Simulation summary

Within LAK, GeSi3C3Sn in Cm is found to have a mean density of states in a window of roughly ±0.2 eV centred on EF of 0.046 states/eV per atom. alpha-ZrSi in Pnma (-1.5% biaxial strain in the (001) plane) was studied in PET-OMat-S (machine-learned potential), where its total energy per atom referenced to zero strain equals 7.572 meV atom⁻¹ and its mean in-plane stress σ∥ (positive = tensile) equals -4.675 GPa. hcp Cu in P63/mmc (+2.4% biaxial strain in the (11-20) plane) was studied in PET-OMat-S (machine-learned potential) (remark: without LO-TO splitting), where its top zone-centre optical mode equals 219 1/cm. ordered Ge0.25Si0.75 in R3m was studied in GW (G₀W₀@PBE), where its calculated band gap Eg equals 1.04 eV. Bi3As5O12 in P1 was studied in SevenNet-0+D3(BJ) (machine-learned potential), where its formation energy from the elements equals -1.26 eV/atom. NiPtIrRu in Pmmm was studied in DFT-PBE, where its mean density of states in a window of roughly ±0.2 eV centred on EF equals 1.718 states/eV per atom and its Fermi-surface average of vF equals 2.814 10⁵ m/s. Within DFT-r2SCAN, AlWHf in P-6m2 (on the lattice of TiWAl) is found to have an electronic density of states at the Fermi level N(EF) of 0.350 states/eV per atom and a Fermi-surface average of vF of 7.206 10⁵ m/s. Within PET-OMAD-S (machine-learned potential), Zn2STe in P3m1 (+3.38% shear strain between [1-100] and [11-20]) is found to have a total energy per atom referenced to zero strain of 2.194 meV atom⁻¹ and a shear stress τ of 0.878 GPa. Within MS2, SnSi2CGe2 in Imm2 (+2.4% uniaxial strain along [010]) is found to have a calculated minimum direct energy gap of 0.631 eV. Al2SrSi2 in P-3m1 (-1% uniaxial strain along [0001]) was studied in DFT-PBEsol, where its volume equals 22.0 Å³/atom. Within PET-OMAD-S (machine-learned potential), Sc4Te2Se in R-3m (-2% biaxial strain in the (0001) plane) is found to have a total energy per atom referenced to zero strain of 5.887 meV atom⁻¹ and a mean in-plane stress σ∥ (positive = tensile) of -2.098 GPa. Zr3Ge3N8 in Imm2 (-1% uniaxial strain along [001]) was studied in MACE-MPA-0 (machine-learned potential), where its total energy per atom referenced to zero strain equals 0.435 meV atom⁻¹ and its axial stress under uniaxial loading (tensile positive) equals -1.167 GPa. Sc2CdTe4 in I-4 (-1.5% uniaxial strain along [001]) was studied in DFT-r2SCAN, where its directionally averaged hole effective mass (harmonic mean) equals 2.447 m_0, its total energy per atom referenced to zero strain equals 0.362 meV atom⁻¹ and its axial stress under uniaxial loading (tensile positive) equals -0.181 GPa. diopside (MgCaSi2O6) in C2/c was studied in DFT (LDA) (remark: without LO-TO splitting), where its top zone-centre optical mode equals 1063 1/cm. Experiment gives it a highest zone-centre phonon of 1074 cm⁻¹ (powder, FTIR absorption peak). Al2LuScO6 in R3 (on the lattice of ScGaAl2O6) was studied in DFT-PBE (remark: doubtful), where its directionally averaged hole effective mass (harmonic mean) equals 1.918 m_0. Within PBEsol+D3(BJ), α-NaH2N in Fddd (+1.5% uniaxial strain along [001]) is found to have a total energy per atom referenced to zero strain of 0.149 meV atom⁻¹ and an axial stress under uniaxial loading (tensile positive) of 0.314 GPa. Within SevenNet-0 (machine-learned potential), TaLaSn2O6 in C2/m is found to have a volume of 15.9 Å³/atom. ordered Sc0.5In0.5N in P4/mmm was studied in DFT-r2SCAN, where its conduction-band effective mass equals 0.13 m_0. MoTa in Cmmm was studied in DFT-PBE, where its mean density of states in a window of roughly ±0.2 eV centred on EF equals 0.750 states/eV per atom. MgLiF3 in Pm-3m was studied in DFT-r2SCAN, where its min. optical phonon freq. at Γ (imag. as negative) equals -236.7 1/cm, its average electronic part of the relative permittivity equals 2.238, its static refractive index n(0) averaged over directions equals 1.496 and its ne − no equals 0.000. Within Stillinger-Weber (force field), ordered Hg0.5Cd0.5Se in P3m1 is found to have a min. optical phonon freq. at Γ (imag. as negative) of 58.80 1/cm. Within DFT-PBE, Al2MgO4 in R3m is found to have a min. optical phonon freq. at Γ (imag. as negative) of 216.9 1/cm, an average electronic part of the relative permittivity of 3.132, a static refractive index n(0) averaged over directions of 1.770 and a ne − no of -0.007. Measurements on Al2MgO4 (Fd-3m) find an electronic permittivity of 2.77 (300 K, infrared reflectance). Measurements on Al2MgO4 (spinel, Fd-3m) find a refractive index of 1.72 (visible light). Ga3As2Sb in C222 was studied in DFT-PBEsol, where its total energy with respect to the I-4m2-ordered phase equals -1.053 meV atom⁻¹. Ti3SiO8 in Cmmm was studied in DFT-PBEsol (remark: doubtful), where its conduction-band effective mass equals 1.08 m_0. CoMn2AuO4 in Pmmm was studied in DFT (LDA), where its mean density of states in a window of roughly ±0.2 eV centred on EF equals 0.415 states/eV per atom, its spin polarization ratio near the Fermi energy equals 28.49 % and its max. atomic spin moment ms equals 3.961 Bohr magnetons. Within DFT-PBE, ordered InP0.75As0.25 in Cm is found to have an average In-site bond length (4 nearest neighbors) of 2.605 Å. GeSiO4 in P321 (+1% uniaxial strain along [0001]) was studied in DFT-PBEsol, where its volume equals 16.9 Å³/atom. Within DFT-r2SCAN, Zn2HgCd3S6 in Cm is found to have a volume of 23.5 Å³/atom. Within MACE-MPA-0 (machine-learned potential), TaZrPb2O6 in P4/mmm is found to have a VRH shear modulus G of 56.75 GPa, an E_Hill of 151.5 GPa, an elastic stiffness coefficient c11 of 222.2 GPa, an elastic stiffness coefficient c12 of 130.9 GPa, an elastic stiffness coefficient c13 of 101.7 GPa and an elastic stiffness coefficient c33 of 260.7 GPa. V2PbP4O14 in P-1 (on the lattice of CdV2P4O14) was studied in PBEsol+U, where its net magnetization equals 0.19 Bohr magnetons per atom. Within LAK, Zr4LiNaO8 in F-43m is found to have a calculated band gap Eg of 0.00 eV. AlTi4SiC2 in Pm (at 10 GPa) was studied in DFT-r2SCAN, where its mean density of states in a window of roughly ±0.2 eV centred on EF equals 0.368 states/eV per atom.